Calculated properties

compound  space group  method  V/N [Å3/atom]  observed
AuCu2Pd2  Cmcm  r2SCAN+D3(BJ)  13.8  -
GaGeRu6  P-6m2  HSE06  13.5  -
GaGe2Ni2  Pmmn  PBEsol  13.9  -
C3Hf6N2O  C2/m  SevenNet-0 (machine-learned potential)  12.2  -
Ba6Se5  C2/m  r²SCAN  39.9  -
Mg2NiCu  Fm-3m  EAM (force field)  16.9  -
CuAl6  C2/m  PET-OMAD-S (machine-learned potential)  15.4  -
Ga4Y5  C2/m  r²SCAN  24.8  -
GeHfO8SiZr  I-4m2  r²SCAN  11.2  -
Pd2Si2Zr  I4/mmm  MACE-MPA-0 (machine-learned potential)  15.8  -
YbIn3  Pm-3m  r2SCAN+SOC  24.3  volume 24.60 Å³/atom (diffraction)
O4STe  Ima2  MACE-MPA-0 (machine-learned potential)  16.0  -